DFT results

| formula | space group | system | functional | result | experiment |
|---|---|---|---|---|---|
| ordered AlTe$_{0.5}$Se$_{0.5}$ | Fmmm, orthorhombic | - | PBE | ρ 4.134 g/cm^3; nearest-neighbor distance averaged over all atoms 2.675 Å; a 6.398 Å; cell parameter along the b axis 11.34 Å; length of lattice vector c 11.54 Å; average distance from the Al site to its first coordination shell 3.122 Å | - |
| fluorite-type CoSi2 | Fm-3m | - | LDA | volume 12.3 Å³/atom | volume 12.87 Å³/atom (diffraction) |
| LuAl3O6 | R3 | -1.6% uniaxial strain along [1-100] | PET-MAD-S 1.6+D3(BJ) (machine-learned potential) | strain energy 2.393 meV atom⁻¹; uniaxial stress (tension positive) -5.159 GPa | - |
| M'-O$_4$TaY | P2/c, monoclinic | +2.4% biaxial strain in the (001) plane | PBEsol | harmonic mean of the directional hole effective masses 2.071 m0; strain energy 10.57 meV atom⁻¹; mean in-plane stress σ$_∥$ (positive = tensile) 5.741 GPa | - |